Computed values

Within PBEsol, Mg3CdF8 (space group Cmmm) (+1.5% [100] uniaxial strain) is found to have a lattice constant a of 6.797 Å, a lattice constant b of 6.782 Å, a lattice constant c of 6.320 Å, a density of 3.845 g/cm³, a mean distance to the nearest neighbour of 2.026 Å and a shortest distance from Mg to its first shell of neighbours of 1.998 Å.
In2Ga2AsSb3 (space group Cm) (+0.5% biaxial strain in the (001) plane) was studied in PBEsol, where its lattice constant a equals 14.63 Å, its lattice constant b equals 4.407 Å, its lattice constant c equals 7.579 Å, its density equals 5.589 g/cm³, its mean distance to the nearest neighbour equals 2.603 Å and its shortest distance from Ga to its first shell of neighbours equals 2.476 Å.
Within HSE06@PBE, MgCdF4 (space group Cmmm) (+1% (001) biaxial strain) is found to have a computed band gap of 6.3 eV.
Within PBEsol, InGa4P4Sb (space group R3m) (+1% [0001] uniaxial strain) is found to have an energy relative to the unstrained cell of 0.858 meV/atom and a uniaxial stress, positive in tension of 1.292 GPa.
Within rigid-ion Morse (force field), cubic SZO (under 4.5 GPa pressure) is found to have a longitudinal speed of sound in a polycrystal of 8.054 km/s, a transverse speed of sound in a polycrystal of 4.466 km/s and an elastic Debye temperature of 613.8 K.
Within LDA, CrHfC2 (space group R-3m) (remark: doubtful: it includes the strain energy of another functional's geometry) is found to have a formation energy of -0.3 eV/atom.
ruthenium disulphide (space group Pnnm) was studied in GW (G₀W₀@PBE), where its computed smallest direct gap equals 1.562 eV. In experiments on RuS2 (Pa-3), the smallest direct gap is 1.85 eV.
Ta2WMoS8 (space group Cm) (+2.4% (001) biaxial strain) was studied in PBE+D3(BJ), where its density of states within about 0.4 eV of the Fermi level equals 0.411 states/eV per atom, its energy relative to the unstrained cell equals 8.105 meV/atom and its mean in-plane stress, positive in tension equals 2.834 GPa.
lead metastannate (space group P4mm) was studied in vdW-DF, where its computed band gap equals 0.2 eV. Experimentally, PbSnO3 (Fd-3m) has a band gap of 2.8 eV (powder, UV-vis diffuse reflectance).
Within r2SCAN, CoPtNi2Si4 (space group Pm) (+1.2% (001) biaxial strain) is found to have a lattice constant a of 5.242 Å, a lattice constant b of 3.408 Å, a lattice constant c of 5.726 Å, a density of 7.852 g/cm³, a mean distance to the nearest neighbour of 2.302 Å and a shortest distance from Co to its first shell of neighbours of 2.289 Å.
Sr2BiTaO6 (space group Pmm2) was studied in HSE06@PBE, where its computed smallest direct gap equals 3.335 eV.
Within PBE, Sc5InN6 (space group C2/m) is found to have a shortest distance from In to its first shell of neighbours of 2.326 Å and a longest distance from In to its first shell of neighbours of 2.345 Å.
Within PET-MAD-S 1.6 (machine-learned potential), InAl3P2As2 (space group R3m) (under 2 GPa pressure) is found to have a volume of 22 Å³/atom.
Within PET-OMat-S (machine-learned potential), IGZO (space group R3m) (-0.5% [11-20] uniaxial strain) is found to have an energy relative to the unstrained cell of 0.149 meV/atom and a uniaxial stress, positive in tension of -0.777 GPa.
Within GFN1-xTB (tight binding), Sn4GeSi3 (space group R3m) (+1% (0001) biaxial strain, out-of-plane dimension fixed) is found to have an energy relative to the unstrained cell of 1.143 meV/atom and a mean in-plane stress, positive in tension of 0.781 GPa.
TiSi2O6 (space group C222) (-1.6% [010] uniaxial strain) was studied in PBE, where its energy relative to the unstrained cell equals 1.107 meV/atom and its uniaxial stress, positive in tension equals -1.261 GPa.